Simulation summary

CdHgSSe (space group P3m1) / GGA-PBE / lattice parameter a: 4.318 Å / lattice parameter c: 7.043 Å / mass per unit volume: 6.190 g/cc / avg. NN distance rNN: 2.610 Å
TiSiO4 (space group Cmmm) / MS2 (remark: doubtful: it includes the strain energy of another functional's geometry) / formation energy: -2.81 eV atom⁻¹
ordered Mo0.75W0.25S2 (space group Pmm2), +0.8% biaxial strain in the (010) plane / PBE+D3(BJ) / distance from molybdenum to the furthest atom in its first coordination sphere: 2.412 Å / perpendicular strain ε⊥ along the (010) normal: -0.262 %
Sn2Ge2SeTe3 (space group Cm), +1.5% uniaxial strain along [001] / GLLB-SC / average electron effective mass: 0.20 m₀
NaBiSe2 (space group R-3m) / r2SCAN meta-GGA (remark: without LO-TO splitting) / highest optical phonon frequency at Γ: 169 1/cm
GaAl4P4As (space group R3m), at 2 GPa / GGA-PBEsol / harmonic average of the effective mass of holes over crystal directions: 0.329 m₀
K2PbO3 (space group Cmc21) / GGA-PBE / mass per unit volume: 4.772 g/cc / avg. NN distance rNN: 2.319 Å / lattice parameter a: 10.81 Å / cell length b: 7.062 Å / lattice parameter c: 6.081 Å / K-site bond length averaged over the 6 nearest neighbours: 2.873 Å; vs experiment: a = 10.64, b = 7.09, c = 5.98 Å (on the paper's own axes)
Pb4S2SeTe (space group Cmmm), +2% uniaxial strain along [010], other dimensions held / GGA-PBEsol / calculated band-gap energy: 0.00 eV
La2LuAlO6 (space group Cm) / GGA-PBE / volume per atom: 14.8 Å^3/atom
CoPt2Ni (space group P3m1) / GGA-PBEsol / electronic density of states near the Fermi level (within about 0.2 eV): 1.173 states/eV per atom / mean Fermi velocity ⟨vF⟩: 3.171 10⁵ m/s / degree of spin polarisation around EF: -65.51 % / max. atomic spin moment ms: 1.927 μ_B
ordered PbSe0.25Te0.75 (space group R-3m), -1.5% uniaxial strain along [11-20] / rev-vdW-DF2 / volume per atom: 34.1 Å^3/atom
Li2ZnNb2O7 (space group I4/mmm) / GGA-PBE (remark: without LO-TO splitting) / highest optical phonon frequency at Γ: 785 1/cm